DFT results

According to HSE06, a sheet of ordered Sn<sub>0.5</sub>Ge<sub>0.5</sub>S has an ionization potential of 5.20 eV.
According to PET-OMAD-S (machine-learned potential), neutral Vac<sub>Sb</sub> in YPtSb in F-43m (pure-element reservoirs, 24-atom supercell) has a defect formation energy of 3.90 eV.
At the vdW-DF level, a (0 0 1) slab of CoCuTe<sub>4</sub> in P2<sub>1</sub>/c (t<sub>film</sub> = 9.5 Å) shows an electron work function of 4.62 eV.
According to PBE, BaSrZn<sub>2</sub>Ge<sub>2</sub> in P-6m2 has a unit-cell parameter a of 4.389 Å and a cell parameter along the c axis of 9.619 Å.
According to PBE, LuRu<sub>2</sub>Si<sub>2</sub> in I4/mmm has a unit-cell parameter a of 4.157 Å and a cell parameter along the c axis of 9.479 Å. Experimentally, it has a = 4.131, c = 9.411 Å (diffraction).
At the PBE+D3(BJ) level, P<sub>S</sub> in WSSe in P-3m1 (1 of 8 replaced) shows a unit-cell parameter a of 3.223 Å, a cell parameter along the c axis of 12.31 Å, a ⟨d⟩ from the doped site to its 3 NNs of 2.416 Å and a volumetric strain based on volume per atom of -0.610 %.
According to PBE, CoSi<sub>2</sub> in P-3m1 has a mean density of states in a window of roughly ±0.2 eV centred on E<sub>F</sub> of 0.556 states/eV per atom and a ⟨v<sub>F</sub>⟩ of 4.351 10⁵ m/s.
According to optB88-vdW, Zr<sub>Sr</sub> in SrAg<sub>2</sub> in Imma (1 of 8 replaced) has a mean density of states in a window of roughly ±0.4 eV centred on E<sub>F</sub> of 0.555 states/eV per atom.
According to PBEsol, Sb<sub>Si</sub> in LaRu<sub>3</sub>Si<sub>2</sub> in P6/mmm (8.33% Sb-doped) has a mean density of states in a window of roughly ±0.4 eV centred on E<sub>F</sub> of 0.754 states/eV per atom.
According to WC, a (0 1 0) slab of TiVCo<sub>2</sub>Si<sub>2</sub> in P2<sub>1</sub>/m (t<sub>film</sub> = 7.3 Å) (remark: doubtful: it includes the strain energy of another functional's geometry) has a surface formation energy of 3.18 J/m2.
At the PBEsol level, neutral Zr<sub>Ti</sub> in HfZrTiN<sub>3</sub> in P3m1 (24 atoms per supercell) shows a mean density of states in a window of roughly ±0.4 eV centred on E<sub>F</sub> of 0.328 states/eV per atom.
At the PBE level, CdZnSSe in P3m1 shows a formation energy of -0.67 eV atom⁻¹.